First-principles data

Formula & Symmetry & System & measured & Functional & Remark & Result \\
\hline
bcc Fe & - & (111) slab, 7.2 Å thick film & - & WC & - & DOS near E$_F$ (about ±0.2 eV) 1.297 states/eV per atom; DOS spin polarization near E$_F$ 11.77 %; maximum atom-resolved spin moment 2.657 Bohr magnetons \\
In$_2$AlGaO$_6$ & R3, #146 & lead at the aluminum position, site fraction 1/4 & - & PBE & doubtful & total spin magnetic moment of the cell 0.481 Bohr magnetons; maximum atom-resolved spin moment 0.061 Bohr magnetons \\
HfZrSe4 & C2/m & - & - & r²SCAN+D3(BJ) & - & calculated bandgap 0.68 eV \\
Pb$_2$Al$_3$GaO$_8$ & P1, #1 & - & - & PBE0@PBE & - & calculated bandgap 5.97 eV \\
CdZn$_3$S$_2$Se$_2$ & P3m1, #156 & (11-20) slab, 4.0 Å thick film & - & PBE & - & surface energy per unit area 0.19 J/m^2 \\
Sc$_3$In$_2$GaN$_6$ & P3m1, #156 & - & - & PET-OMAD-S (machine-learned potential) & - & volume per atom 14.1 Å³/atom \\
SnPtSSe$_3$ & P3m1, #156 & neutral tin antisite on the sulfur site, calculated in a cell of 24 atoms & - & PBE+D3(BJ) & - & DOS near E$_F$ (about ±0.4 eV) 0.278 states/eV per atom \\
Co$_3$Cu$_2$ & C2/m, #12 & - & - & SevenNet-l3i5 (machine-learned potential) & - & bulk modulus B 244 GPa \\
Pt$_3$SSe$_5$ & Cm, #8 & antimony at the selenium position (site 5 of 5), site fraction 1/15 & - & r²SCAN+D3(BJ) & - & cell parameter a 12.14 Å; b-axis length 3.719 Å; lattice parameter c 8.250 Å; mean dopant–neighbour distance over the 3 closest atoms 2.648 Å; volume change per atom -1.072 % \\
GaTe & - & sheet, under +2.4% of biaxial strain in its plane & - & PBE & - & EA 4.14 eV \\
B$_2$AsSb & R3m, #160 & (11-20) slab, 5.3 Å thick film & - & RPBE & - & WF 5.04 eV \\
δ3-MoN & - & oxygen at the nitrogen position (site 2 of 2), site fraction 1/16 & - & PBE & - & DOS near E$_F$ (about ±0.4 eV) 0.375 states/eV per atom \\
In5AlN2Sb4 & Pm & - & - & r2SCAN & - & cell parameter a 7.382 Å; b-axis length 4.163 Å; lattice parameter c 10.27 Å; β angle of the conventional unit cell 90.70 degrees \\
MnNiTe$_2$ & P-3m1, #164 & (10-10) slab, 13.9 Å thick film & - & PBE & - & net magnetic moment μ 0.83 μ_B/atom \\
SnGeSiN$_4$ & P2$_1$/m, #11 & (100) slab, 14.2 Å thick film & - & HSE06+D3(BJ) & - & EA 5.01 eV \\
MgCdCl2Br2 & Cm, #8 & - & - & RPBE+D3 & - & calculated minimum direct band gap 3.734 eV \\
HfSnS2Se2 & Pm & sheet, 2 layers & - & PBE+D3(BJ) & - & nearest-neighbor distance averaged over all atoms 2.579 Å; height difference Δz between the highest and lowest atoms 9.150 Å; average layer spacing d$_{avg}$ 6.042 Å \\
CrMn$_2$O$_6$ & - & antimony at the chromium position in a sheet, site fraction 1/4 & - & PBE & - & WF 6.99 eV \\
Cs$_2$SnCl$_6$ & Fm-3m, #225 & - & volume = 30.78 Å³/atom (diffraction) & PET-MAD-S 1.6 (machine-learned potential) & - & volume per atom 31.9 Å³/atom \\
Al$_5$InPAs$_5$ & Pm, #6 & - & - & r2SCAN & - & E$_{form}$ -0.59 eV/atom \\
ordered Ga$_{0.6}$Al$_{0.4}$P & Cm, #8 & (010) slab, 7.7 Å thick film & - & LDA & - & calculated minimum direct band gap 1.409 eV \\
GaIn$_2$NAs$_2$ & I-4m2, #119 & - & - & PBE+D3(BJ) & - & calculated bandgap 0.00 eV \\
In$_3$Sb$_2$P & I-4m2, #119 & - & - & PET-OMat-S (machine-learned potential) & - & volume per atom 33.0 Å³/atom \\
Ga$_2$AlPAs$_2$ & I-4m2, #119 & mercury at the aluminum position, site fraction 1/5 & - & rev-vdW-DF2 & doubtful: it includes the strain energy of another functional's geometry & substitutional energy 2.28 eV \\